Computed values

Q: What does HSE06+D3(BJ) give for Ga2S2Te in R-3m, No. 166 (ε_biax = -1% in the (0001) plane)?
A: The calculated E_gap is 0.00 eV.

Q: What does DFT (PBEsol) give for Y4PdAu2Zn in R-3m, No. 166?
A: The calculated E_gap is 0.00 eV.

Q: What does DFT (r2SCAN) give for Fe3Co4Ga in P4/mmm, No. 123?
A: The calculated E_gap is 0.00 eV.

In the lab, KTaO3 (Pm-3m) shows a band gap of 3.55 eV (295 K, spectroscopic ellipsometry).
Task: estimate the DFT (r2SCAN) result for KTaO3 in Pm-3m.
Answer: calculated E_gap 2.58 eV

Q: What does hybrid DFT (HSE06) give for In8O8Te3S in P4/mmm?
A: The calculated E_gap is 0.00 eV.

Task: estimate the DFT (r2SCAN) result for IrCo in I4_1/amd, No. 141.
Answer: calculated E_gap 0.00 eV

Q: What does r2SCAN+SOC give for SnHfMoS6 in P3m1, No. 156?
A: The calculated E_gap is 0.00 eV.

Task: estimate the hybrid DFT (HSE06) result for Ba3SrGe2O8 in Amm2, No. 38 (sheared by +3% between the [100] and [010] axes).
Answer: calculated E_gap 4.28 eV

Task: estimate the v2-sregTM result for FeNi5As in P4/mmm, No. 123 (under 7.5 GPa pressure).
Answer: calculated E_gap 0.00 eV

Task: estimate the HSEsol result for MoAl5 in R32.
Answer: calculated E_gap 0.00 eV

Task: estimate the HSEsol result for Zr2Ru3CoSi2Ge in Amm2, No. 38.
Answer: calculated E_gap 0.00 eV

Q: What does LAK give for Sc2ZrPd in P4/mmm, No. 123 (ε_biax = -1% in the (001) plane)?
A: The calculated E_gap is 0.00 eV.

Task: estimate the DD-r2SCANH result for RbGaAsH in P63mc (on the lattice of RbAlAsH).
Answer: calculated E_gap 1.94 eV

As measured, TlInTe2 (I4/mcm) has a band gap of 0.86 eV (indirect).
Task: estimate the DFT (r2SCAN) result for tetragonal TlInTe2 in I4/mcm, No. 140.
Answer: calculated E_gap 0.92 eV

Task: estimate the DFT (r2SCAN) result for Ta5W4Mo in P4/mmm, No. 123 (uniaxial strain ∥ [110]: +3%).
Answer: calculated E_gap 0.00 eV

Q: What does AM05 give for Y2Al3Si2 in C2/m, No. 12 (ε_biax = -3.6% in the (100) plane)?
A: The calculated E_gap is 0.00 eV.

Task: estimate the hybrid DFT (HSE06) result for BaSrIn2Sb2 in P-3m1, No. 164 (with the lattice vectors of BaSrAg2Sb2).
Answer: calculated E_gap 0.00 eV

Q: What does DFT (r2SCAN) give for NaAlSe2 in I-42d (+0.8% uniaxial strain along [110])?
A: The calculated E_gap is 3.35 eV.

Q: What does MN12-SX give for Rb3AsS4 in I-43m, No. 217?
A: The calculated E_gap is 3.13 eV.

Q: What does mBEEF give for Ni2Cu4Al7Sn in Pm?
A: The calculated E_gap is 0.00 eV.

Task: estimate the MS-B86bl result for GaSeBr7 in Pc, No. 7.
Answer: calculated E_gap 2.43 eV

Task: estimate the HSE06+D3(BJ) result for Ta2SnS6 in P-1, No. 2 (remark: doubtful).
Answer: calculated E_gap 0.29 eV

Q: What does HSEsol give for BaLa2SnO6 in P4/mmm, No. 123?
A: The calculated E_gap is 0.00 eV.

Q: What does LDA (VWN) give for SrPb2As2 in P-3m1 (on the lattice of SrCa2As2)?
A: The calculated E_gap is 0.00 eV.